- orthorhombic Ga4NiHf in #63: r2SCAN meta-GGA volume per atom 16 A^3/atom
- monoclinic Nb7LiO12 in #14: r2SCAN meta-GGA volume per atom 13 A^3/atom
- orthorhombic copper(II) tantalate (CuTa2O6) in #71: r2SCAN+U volume per atom 12 A^3/atom
- TaIrGe in F-43m: r2SCAN meta-GGA volume per atom 18 A^3/atom
- tetragonal CoPrSi in #129: r2SCAN meta-GGA volume per atom 19 A^3/atom
- orthorhombic V4GeC2 in #63: r2SCAN meta-GGA volume per atom 11 A^3/atom
- tetragonal Ti2HfScSb2 in #107: r2SCAN meta-GGA volume per atom 21 A^3/atom
- hexagonal Sc4PbC2Bi in #187: r2SCAN meta-GGA volume per atom 19 A^3/atom
- Rb3NaTh3S8 in R-3m: r2SCAN+rVV10 volume per atom 31 A^3/atom
- monoclinic Pd2Ba3Sb4 in #12: r2SCAN+rVV10 volume per atom 31 A^3/atom
- triclinic TiAg2RbF8 in #2: r2SCAN meta-GGA volume per atom 16 A^3/atom
- tetragonal Ga2PdIrSr in #129: r2SCAN meta-GGA volume per atom 19 A^3/atom
- orthorhombic ZnPdTi in #40: r2SCAN meta-GGA volume per atom 15 A^3/atom
- orthorhombic Sr2GeS4 in #62: r2SCAN+rVV10 volume per atom 28 A^3/atom
- monoclinic BiSnBa2P in #11: r2SCAN+rVV10 volume per atom 38 A^3/atom
- orthorhombic Mn2BaPN in #63: r2SCAN meta-GGA volume per atom 19 A^3/atom
- cubic trimanganese silicide (Mn3Si) in #223: r2SCAN meta-GGA volume per atom 13 A^3/atom; vs experimental value: Mn3Si (Fm-3m): volume 11.71 Å³/atom (diffraction)
- tetragonal Rh5NiCr2 in #139: r2SCAN meta-GGA volume per atom 13 A^3/atom
- pseudo-hollandite Cr5RbSe8: r2SCAN meta-GGA volume per atom 22 A^3/atom
- monoclinic USr2Na3Te6 in #12: r2SCAN+rVV10 volume per atom 34 A^3/atom
- monoclinic V3BaRb2F12 in #12: r2SCAN+U volume per atom 16 A^3/atom
- C3H4BN2Cl3 in P-1: r2SCAN+rVV10 volume per atom 13 A^3/atom; vs experimental value: volume 13.41 Å³/atom (173 K, diffraction)
- monoclinic LiCsGeP2 in #12: r2SCAN+rVV10 volume per atom 25 A^3/atom
- K3Hg2PaSe6 in C2/m: r2SCAN+rVV10 volume per atom 29 A^3/atom
- trigonal Ga2Au2CaBa in #164: r2SCAN meta-GGA volume per atom 25 A^3/atom
- Ca4SiI4 in C2/m: r2SCAN+rVV10 volume per atom 35 A^3/atom
- trigonal AlAgCs2Cl6 in #164: r2SCAN+rVV10 volume per atom 28 A^3/atom
- Fe2HfAl in Fm-3m: r2SCAN meta-GGA volume per atom 14 A^3/atom
- rhombohedral Zn2AgBa in #166: r2SCAN meta-GGA volume per atom 26 A^3/atom
- tetragonal In2Ni8Se in #123: r2SCAN meta-GGA volume per atom 13 A^3/atom
- rhombohedral Al7Ni2La3 in #166: r2SCAN meta-GGA volume per atom 20 A^3/atom
- tetragonal RuCo2W in #123: r2SCAN meta-GGA volume per atom 12 A^3/atom